{"compound": "ordered In0.2Ga0.8P", "space_group": "R3m", "system": "at 1.5 GPa", "method": "PBE0", "computed energy gap [eV]": 2.65}
{"compound": "CaSbI", "space_group": "Fmmm", "method": "PBE", "D(E) averaged from about 0.2 eV below to about 0.2 eV above E_F [states/eV per atom]": 0.498}
{"compound": "Al4Se3S", "space_group": "P3m1", "method": "LDA", "conduction-band effective mass [m₀]": 0.48}
{"compound": "hexagonal BN", "system": "+0.75% uniaxial strain along [0001]", "measured": "BN (hexagonal (h-BN), P63/mmc): smallest direct gap 6.4 eV (film, 300 K, photocurrent spectroscopy)", "method": "HSE06@PBE", "computed lowest direct band-gap energy E_dir [eV]": 4.854}